Calculated properties

At the GW (G0W0@PBE) level, aluminium antimonide (F-43m, No. 216) shows a calculated smallest direct gap of 2.337 eV. Measurements on it find a smallest direct gap of 2.2 eV.

According to PBEsol, HfSiC2 (P3m1, No. 156) (on the lattice of TiSiC2) has a calculated band gap of 1.12 eV.

At the PBEsol level, B4 magnesium selenide (remark: without LO-TO splitting) shows a highest zone-center phonon of 289 cm⁻¹.

At the PBEsol level, GaBAs2 (I-42d, No. 122) shows a bulk modulus of 99 GPa.

At the PBE level, LuCdGe (P6_3/mmc, No. 194) (on the lattice of LuAuGe) shows a density of states within about 0.2 eV of the Fermi level of 0.400 states/eV per atom.

At the PBEsol level, CdCuP (P6_3/mmc, No. 194) shows a volume of 16.5 Å³ per atom.

According to PBEsol, B3PAsSb (Imm2, No. 44) has a bulk modulus of 135 GPa.

At the LDA level, niobium gallium carbide MAX phase shows a density of states within about 0.2 eV of the Fermi level of 0.431 states/eV per atom.

According to PBEsol, HgBe2S3 (P3m1, No. 156) (remark: without LO-TO splitting) has a highest zone-center phonon of 628 cm⁻¹.

At the BLYP level, CsCl-type YZn shows a volume of 23.6 Å³ per atom. Experiment gives YZn (Pm-3m) a volume of 22.56 Å³/atom (diffraction).

According to PBE0, rock-salt MgS (Fm-3m) has a calculated smallest direct gap of 5.665 eV.

According to PET-MAD-S 1.6 (machine-learned potential), ordered In0.25Al0.75As (P-43m, No. 215) has a formation energy of -0.54 eV per atom.

According to PBEsol, rock-salt hafnium(III) nitride (Fm-3m, No. 225) (-2.4% biaxial strain in the (110) plane) has a phonon-limited resistivity at 300 K of 10.0 μΩ cm. As measured, unstrained HfN (fcc, Fm-3m) has a resistivity of 33 μΩ cm.

At the PBEsol level, PtCu3 (Pmmm) shows a density of 12.95 g/cm³, a mean distance to the nearest neighbour of 2.533 Å, a lattice constant a of 2.685 Å, a lattice constant b of 3.521 Å, a lattice constant c of 5.231 Å and a mean distance from the Pt site to its 12 nearest neighbours of 2.618 Å.

At the PBEsol level, vanadium diantimonide (I4/mcm, No. 140) (on the lattice of TiSb2) shows a magnetic moment of 0.06 μB per atom.

At the rigid-ion Morse (force field) level, MgZnO2 (P-6m2) (remark: without LO-TO splitting) shows a highest zone-center phonon of 632 cm⁻¹.